First-principles data

HSEsol gives tetragonal Zn2Co3Ti [P4/mmm] a D(E) averaged from about 0.2 eV below to about 0.2 eV above E_F of 0.329 states/eV per atom.

CAM-B3LYP predicts that CaSnO3 [R-3] (-3% uniaxial strain along [11-20], other dimensions held) (remark: without LO-TO splitting) has a highest-frequency Γ mode without LO–TO splitting of 669 cm^-1.

HSE06 gives orthorhombic TiZr2TaN4 [Pmm2] (lattice fixed to that of HfZr2TiN4) a D(E) averaged from about 0.2 eV below to about 0.2 eV above E_F of 0.318 states/eV per atom.

HSE12 gives cubic InPdZr6 [Pm-3] a bulk modulus of 111 GPa.

HSE06 predicts that trigonal Sn2Ir2Mg [P-3m1] (ε_biax = +1.5% in the (11-20) plane) has a calculated energy gap of 0.00 eV.

PBEsol predicts that chalcopyrite zinc silicon arsenide [I-42d] (remark: without LO-TO splitting) has a highest-frequency Γ mode without LO–TO splitting of 389 cm^-1.

r2SCAN gives CaReF6 [R-3] (remark: doubtful) a CBM effective mass of 5.27 m_e.

r2SCAN gives tetragonal AgCs5Cl4 [I4/mmm] (-0.8% uniaxial deformation along [001]) (remark: without LO-TO splitting) a highest-frequency Γ mode without LO–TO splitting of 139 cm^-1.

PBEsol predicts that tetragonal Ga4InCuTe8 [P-42m] has a stiffness matrix element C33 of 49.22 GPa, a stiffness matrix element C44 of 22.57 GPa, a Hill-averaged Poisson ratio of 0.270, a longitudinal wave speed c_L in a polycrystal of 3.210 km s⁻¹, a transverse wave speed c_T in a polycrystalline solid of 1.802 km s⁻¹ and a Debye temperature Θ_D from the average sound velocity of 192.0 K.

r2SCAN predicts that monoclinic HgBa2O2Br2 [C2/m] (-1.2% uniaxial deformation along [001]) has a static relative permittivity of 9.6.

r2SCAN+D3(BJ) predicts that tetragonal GaKGeS4 [I-4] (remark: doubtful) has a CBM effective mass of 0.50 m_e.

In the lab, unstrained GeTe (Fm-3m) shows a volume of 27.27 Å³/atom (diffraction). LDA predicts that alpha-GeTe [R3m] (-2.4% biaxial strain in the (10-10) plane) has a V/N of 24.9 A^3/atom.

r2SCAN gives monoclinic PbCa2SrTe2Se2 [P2/m] (remark: doubtful) a CBM effective mass of 0.32 m_e.

HSE06 predicts that tetragonal Sn2Ru2LaCa [P4mm] has a calculated energy gap of 0.00 eV.

r2SCAN+D3(BJ) gives monoclinic Ag2Y2Se3S [Cm] (under 8 GPa) a calculated energy gap of 1.77 eV.

SOGGA11 gives trigonal In3P2 [P-3m1] a lowest optical phonon frequency at Γ (imaginary shown as negative) of 76.64 cm^-1.